Simulation summary

formula; space group; functional; r2SCAN band gap before spin-orbit correction [eV]; lab value
Sr₂Sb₂S₅; Ima2; DFT-r2SCAN; 0.88; -
RaGaH₅; P2₁; DFT-r2SCAN; 3.88; -
KPbBiBr₆; P3̄1c; DFT-r2SCAN; 3.36; -
C16H11FO4; P-1; DFT-r2SCAN; 2.07; -
C₂₁H₁₄ClFO₂; P1̄; DFT-r2SCAN; 2.46; -
BaZnSe₂; P4₂/m; DFT-r2SCAN; 2.36; -
C₁₀H₈Br₄CdN₂; P2₁/c; DFT-r2SCAN; 3.41; -
C₁₀H₁₂BN₃O₂; Pc; DFT-r2SCAN; 3.13; -
nadorite (PbSbO₂Cl); -; DFT-r2SCAN; 2.36; -
PbInClF₂; P2₁/m; DFT-r2SCAN; 2.70; -
K₂CdAu₄S₄; Ibam; DFT-r2SCAN; 2.26; K2CdAu4S4 (orthorhombic): band gap 2.79 eV
In₅GaS₇; P2₁/m; DFT-r2SCAN; 0.76; -
LiThNSe; R3̄m; DFT-r2SCAN; 2.06; -
CaCdI₄; C2/m; DFT-r2SCAN; 2.79; -
LaB2O4Cl; P-1; DFT-r2SCAN; 4.97; -
Rb₂TlNbS₄; I4̄; DFT-r2SCAN; 1.78; -
TlAg₃HfS₄; P4̄3m; DFT-r2SCAN; 2.28; -
YCuSnS₃; P2₁/m; DFT-r2SCAN; 1.52; -
CaCdCl₄; P2/m; DFT-r2SCAN; 4.49; -
BaCa6V4O17; R-3m; DFT-r2SCAN; 2.89; -
In₂GaI₃; Immm; DFT-r2SCAN; 1.24; -
Sr₆ScGa(BO₃)₆; R3̄; DFT-r2SCAN; 5.35; -
La₂Zr₂O₅Te₂; I4/mmm; DFT-r2SCAN; 1.20; -
CuGaSiSe₄; I4̄; DFT-r2SCAN; 1.88; -
TlSe-type TlInS₂; -; DFT-r2SCAN; 1.18; TlInS2 (C2/c): band gap 2.2 eV (indirect)
FrAuSiS₃; C2/m; DFT-r2SCAN; 2.34; -
MgBeSe₂; I4̄2d; DFT-r2SCAN; 3.26; -
Ba₂YInTe₅; Cmc2₁; DFT-r2SCAN; 1.07; band gap 1.36 eV (powder, diffuse reflectance)
K₂TlRhBr₆; R3̄; DFT-r2SCAN; 1.54; -
KMgH₂F; P4/mmm; DFT-r2SCAN; 3.78; -
ordered Cs₀.₅K₀.₅BH₄; R3̄m; DFT-r2SCAN; 6.15; -
Na₃Y₃ZrS₈; R3̄m; DFT-r2SCAN; 2.23; -